Calculated properties

Mn2AlB2 MAB phase, -1% uniaxial strain along [100] by PBEsol => average DOS within approximately ±0.2 eV of the Fermi level 0.537 states/eV per atom, spin polarisation in the vicinity of the Fermi level 21.88 %, maximum spin magnetic moment on a single atom 0.369 Bohr magnetons, energy relative to the unstrained structure 1.068 meV/atom, longitudinal stress in uniaxial tension (+) or compression (−) -3.724 GPa; vs experimental value: unstrained Mn2AlB2 (Cmmm): ordered moment = 0.71 μB (for Mn, 1.6 K, neutron powder diffraction)
Ta4WRe intermetallic in P4/mmm, No. 123 by PET-OMat-S (machine-learned potential) => enthalpy of formation -0.21 eV per atom
Ca3GaN3 (calcium gallium nitride) in P4/mmm, No. 123 by r²SCAN => cell volume per atom 16.2 Å³/atom
LaMn2Ge2N in Cmmm, No. 65, -2% biaxial strain in the (001) plane by r²SCAN => total magnetic moment per atom 0.00 Bohr magnetons per atom
HfO2 (hafnium oxide) in Pmn2_1, No. 31, +3.38% shear strain between [100] and [010] by PBEsol => ε(0) 20.9; vs experimental value: unstrained HfO2 (phase not stated): static permittivity = 25 (298 K)
Cr4Ru in I4/m, +2% biaxial strain in the (001) plane by HSE06 => average DOS within approximately ±0.2 eV of the Fermi level 0.792 states/eV per atom, energy relative to the unstrained structure 17.42 meV/atom, mean in-plane stress (negative in compression) 11.34 GPa
RbAuS (rubidium gold sulfide) in Cmcm, No. 63, on the lattice of KAuS by vdW-DF3-opt2 => calculated VBM–CBM gap 1.99 eV
Zn2ScSn in P4/mmm by LDA (remark: without LO-TO splitting) => ω_max(Γ) 267 cm⁻¹
InGaPSb in P2_1/m, No. 11 by PET-MAD-S 1.6 (machine-learned potential) => cell volume per atom 23.2 Å³/atom
Ba2CrO4 (barium chromium oxide) in I4/mmm, No. 139 by LDA => average DOS within approximately ±0.2 eV of the Fermi level 0.453 states/eV per atom, spin polarisation in the vicinity of the Fermi level 91.98 %, maximum spin magnetic moment on a single atom 1.706 Bohr magnetons
Cu4Zr2Se3S3 in Cm by PET-MAD-S 1.6 (machine-learned potential) => cell volume per atom 20.2 Å³/atom
PtPdCoNi intermetallic in Imma, No. 74 by LDA => average DOS within approximately ±0.4 eV of the Fermi level 1.515 states/eV per atom, spin polarisation in the vicinity of the Fermi level -57.25 %, maximum spin magnetic moment on a single atom 1.889 Bohr magnetons
IrZn2Ge (iridium zinc germanide) in P6_3/mmc, No. 194 by SevenNet-l3i5 (machine-learned potential) => enthalpy of formation -0.24 eV per atom
Ir3Li intermetallic in P4/mmm, No. 123, on the lattice of Ir3Zn by PBEsol => Fermi-surface average of v_F 4.744 10⁵ m/s, direction-averaged ω_p 6.383 eV, intraband plasma frequency ω_p (E ∥ ab) 6.859 eV, c-axis Drude plasma frequency 5.305 eV, mean ρ_0 × λ over crystal directions 7.036 10⁻¹⁶ Ω m², basal-plane ρλ 6.326 10⁻¹⁶ Ω m²
MgZn4Se2Te3 in R3m, No. 160 by PBEsol (remark: without LO-TO splitting) => ω_max(Γ) 275 cm⁻¹
rocksalt MgSe in Fm-3m, No. 225 by HSE06 (remark: doubtful: it includes the strain energy of another functional's geometry) => total energy with respect to the NiAs structure type -5.56 meV/atom